| Crystal | Space group | Case | Method | Remark | Result | lab value |
|---|---|---|---|---|---|---|
| La₅SnGe₂ | Fmmm | neutral La vacancy (VLa) (8-fold site), 32-site supercell | HISS | - | N(E) within ~0.4 eV of EF 0.676 states/eV per atom | - |
| MnGa₂S₂Se₂ | P1 | neutral Se vacancy (VSe) (site 1 of 2), pure-element reservoirs, 35-atom supercell | r²SCAN+rVV10 | doubtful: it includes the strain energy of another functional's geometry | defect formation energy 3.04 eV | - |
| La₂BiO₂ | I4/mmm | Sc replacing La (ScLa), 1 in every 10 substituted | DFT-PBEsol | - | N(E) within ~0.4 eV of EF 0.171 states/eV per atom | - |
| YbPtGe | Pnma | (010) surface, 6.5 Å film | DFT-r2SCAN | - | theoretical energy band gap 0.00 eV | bulk YbPtGe (Pnma): band gap = 0 eV (a metal, no gap) |
| HfZrSbAs | P6̄m2 | (112̄0) surface plane, film 5.8 angstroms in thickness | DFT-HSE06 | - | theoretical energy band gap 0.00 eV | - |
| Sc₂TeS | P6₃/mmc | - | HSE12s | - | N(E) within ~0.4 eV of EF 0.312 states/eV per atom | - |
| AuCu₂Zn | Pmmm | (1 1 0) surface plane, film 4.4 angstroms in thickness | DFT-r2SCAN | - | specific surface energy 1.09 J/m2 | - |
| EuCrO4 | I41/amd | (100) surface, 3.6 Å film | DFT-HSE06 | - | CBM depth below vacuum 4.75 eV | - |
| BaCuBiTe₃ | P1̄ | - | DFT-r2SCAN | - | lattice parameter a 4.460 angstrom; unit-cell edge length b 9.643 angstrom; lattice parameter c 9.778 angstrom | - |
| ZrTiSi₂O₈ | Cm | Hf replacing Ti (HfTi), 1 in every 4 substituted | DFT-HSE06 | doubtful: it includes the strain energy of another functional's geometry | substitution energy -1.32 eV | - |
| In₅Ga₃Se₅S₃ | P3m1 | neutral In vacancy (VIn) (site 4 of 5), pure-element reservoirs, 48-atom supercell | DFT-r2SCAN | doubtful: it includes the strain energy of another functional's geometry | defect formation energy 3.79 eV | - |
| CaPdIn₄ | Cmcm | - | optPBE-vdW | - | N(E) within ~0.4 eV of EF 0.379 states/eV per atom | - |
| YBi₂ScO₆ | P1 | - | DFT-PBEsol | - | E_onset (α = 10 μm⁻¹) 3.042 eV; 589 nm reflectivity 20.42 %; refractive index at a wavelength of 589 nm 2.649; imaginary part of the refractive index at 589 nm 0.000; refractive index at a wavelength of 193 nm 2.090; imaginary part of the refractive index at 193 nm 1.888 | - |
| La₈PtAu₂ | C2/m | (1 1 0) surface plane, film 15.0 angstroms in thickness | r²SCAN+D3(BJ) | - | work function Φ 2.74 eV | - |
| WAl5 | P6322 | Fe substituting for Al (site 2 of 3), 1 in 40 | DFT-PBEsol | doubtful | total magnetic moment per cell 2.609 Bohr magnetons | - |
| WRuNi₂ | I4̄m2 | (1 0 0) surface plane, film 5.5 angstroms in thickness | r²SCAN+rVV10 | - | specific surface energy 3.52 J/m2 | - |
| Zr₆RuTe₂ | P31m | S replacing Te (STe), 1 in every 6 substituted | DFT-r2SCAN | - | N(E) within ~0.4 eV of EF 0.726 states/eV per atom | - |
| Sc₂S | P6₃mc | neutral N interstitial (Nᵢ), 24-site supercell | DFT-PBEsol | - | N(E) within ~0.4 eV of EF 0.767 states/eV per atom | - |
| In6Al2Sb3P3As2 | Cm | - | MS2 | doubtful: the gap is so narrow that the bands may be crossed or inverted | theoretical energy band gap 0.02 eV | - |
| stannite Cu₂ZnGeSe₄ | - | Ga replacing Ge (GaGe), 1 in every 4 substituted | DFT-PBEsol | - | substitution energy -0.82 eV | - |
| Ni₂Pt₂TiSi₃ | P2 | - | PET-OMat-S (machine-learned potential) | doubtful: the cell and its end members may not have kept one structure | mixing energy relative to Ni₄TiSi₃ and Pt₄TiSi₃ in the Cmm2 structure 13.01 meV/atom | - |
| Sc5ZrRu6 | Immm | (001) surface, 20.2 Å film | HISS | doubtful: it includes the strain energy of another functional's geometry | specific surface energy 2.15 J/m2 | - |
| hcp Ru | - | (101̄1) surface plane, film 10.2 angstroms in thickness | DFT-r2SCAN | - | work function Φ 4.96 eV | Ru (hcp, P63/mmc): work function = 4.71 eV (298 K) |
| MgAu₄CuAl₂ | R3̄m | - | DFT-PBEsol | - | formation energy from the elements -0.39 eV atom⁻¹ | - |